Formula; Space group; Case; Functional; Remark; Result; experiment
AgCuIn2Te4; I-42m, #121; -1% (001) biaxial strain; N12; -; atomic volume 31 Å³ per atom; -
MoAlB4; P6/mmm; -; HSE12s; -; computed electronic band gap 0.0 eV; -
Mg3Sc4Ir; P4/mmm, #123; -; SevenNet-l3i5 (machine-learned potential); -; "elastic modulus C44 33.74 GPa; ν_VRH 0.351; vL (polycrystal) 3.966 km/s; transverse sound velocity vt of the polycrystalline aggregate 1.901 km/s; Debye temperature (elastic) 228.3 K"; -
TaHfS3Se; P3m1, #156; -; vdW-DF-cx; -; atomic volume 21 Å³ per atom; -
CuNbO3; C2/m, #12; +0.8% (001) biaxial strain; r²SCAN+D3(BJ); -; computed electronic band gap 1.2 eV; unstrained CuNbO3 (monoclinic, C2/m): band gap = 2.0 eV
Sr2Sb2O7 weberite; -; -0.8% (001) biaxial strain; r2SCAN meta-GGA; -; εs 13; -
Cu3PSe4; I-42m, #121; -; LDA+U; -; incompressibility 78 GPa; -
MoGaB4; P6/mmm, #191; -; HSE06 hybrid DFT; -; electronic density of states near the Fermi level (within about 0.2 eV) 0.308 states/eV per atom; -
Cs2N3Br; P4/mbm, #127; -; r2SCAN meta-GGA; doubtful; hole effective mass (harmonic mean over directions) 3.309 m₀; -
LaIrGe; P63/mmc, #194; -; HSE06 hybrid DFT; doubtful: it includes the strain energy of another functional's geometry; E_f -0.9 eV per atom; -
Li3Sn; Fm-3m; at 3 GPa; PET-OMAD-S (machine-learned potential); -; lowest zone-centre optic mode frequency (negative when imaginary) 239.8 cm-1; -
Cs2NaIrF6; Fm-3m, #225; -; DFT (PBEsol); without LO-TO splitting; highest phonon wavenumber at q = 0 (without LO–TO splitting) 534 cm-1; -
TaNb5N10; Cm, #8; -; HSE06 hybrid DFT; -; computed electronic band gap 1.8 eV; -
GaAlB2N4; Pm, #6; -; MS-PBEl; doubtful; electron band mass 0.46 m₀; -
ZnLa3O; Pm-3m, #221; -; HSE06 hybrid DFT; -; computed electronic band gap 0.0 eV; -
D019 WCo3; P63/mmc; -1.5% biaxial strain in the (10-10) plane; BEEF-vdW; doubtful; "strain energy 9.341 meV/atom; average of the two in-plane principal stresses (tension taken as positive) -8.466 GPa"; -
Ga5P3Sb2; R3m, #160; -; HSE06 hybrid DFT; -; atomic volume 24 Å³ per atom; -
MgZn2Te3; P-4m2, #115; -; r2SCAN meta-GGA; -; computed direct gap Eg,dir 2.049 eV; -
LaZn4; I4/mmm, #139; -; HSE06 hybrid DFT; -; computed electronic band gap 0.0 eV; -
ScAgTe2; R3m, #160; -; PET-OMAD-S+D3(BJ) (machine-learned potential); -; atomic volume 27 Å³ per atom; -
Sc2TeSe; P-6m2, #187; +4.5% [0001] uniaxial strain, lateral dimensions fixed; HSEsol; -; computed electronic band gap 0.0 eV; -
Sr2Sc; R-3m; -; OFR2; doubtful: it includes the strain energy of another functional's geometry; E_f 0.3 eV per atom; -
MgZn2O3; Imm2, #44; -; DFT-LDA; -; computed direct gap Eg,dir 1.450 eV; MgZn2O3 (alloy, P63mc): band gap = 3.99 eV (film, optical transmission)
chalcopyrite CdSnAs2; I-42d; +1.6% biaxial strain in the (110) plane, other dimensions held; DFT-LDA; without LO-TO splitting; highest phonon wavenumber at q = 0 (without LO–TO splitting) 217 cm-1; -
corundum-type Ga2O3; -; +3% [1-100] uniaxial strain; PET-OMat-S (machine-learned potential); -; "strain energy 6.711 meV/atom; σ (uniaxial, tension positive) 6.955 GPa"; -
Li2HgSiS3Se; Cm, #8; -; MACE-MPA-0 (machine-learned potential); -; atomic volume 22 Å³ per atom; -
Eu2GaAl; R3m, #160; -; rVV10; -; E_f -0.3 eV per atom; -
Ti3C2Si MAX phase; -; -; DFT (PBEsol); -; "phonon contribution to the basal-plane electrical resistivity at 300 K 14.13 μΩ cm; 300 K lattice-scattering resistivity along c 19.33 μΩ cm; e-ph coupling constant 0.282; electronic mean free path ℓ at 300 K 10.97 nm"; resistivity = 22 μΩ cm (312 MAX phase, 300 K), resistivity = 22.2 μΩ cm (ceramic)
ScAlTa2O8; Cmmm, #65; -; GW (G0W0 from PBE); -; computed direct gap Eg,dir 3.981 eV; -
InAl2GaAs2Sb2; Pm, #6; +0.75% (010) biaxial strain; DFT (PBEsol); -; "strain energy 1.069 meV/atom; average of the two in-plane principal stresses (tension taken as positive) 0.809 GPa"; -
InAl7N5AsP2; Pm, #6; -; DFT-LDA; -; InAl7N5P3–InAl7N5As3 mixing energy (Pm endmembers as reference) -4.271 meV/atom; -
Zr2PdAl3; R-3m, #166; -; r2SCAN meta-GGA; -; "a-axis length 5.345 angstrom; c 12.62 angstrom; theoretical density 5.904 g cm⁻³; average nearest-neighbor distance ⟨dNN⟩ 2.753 angstrom"; -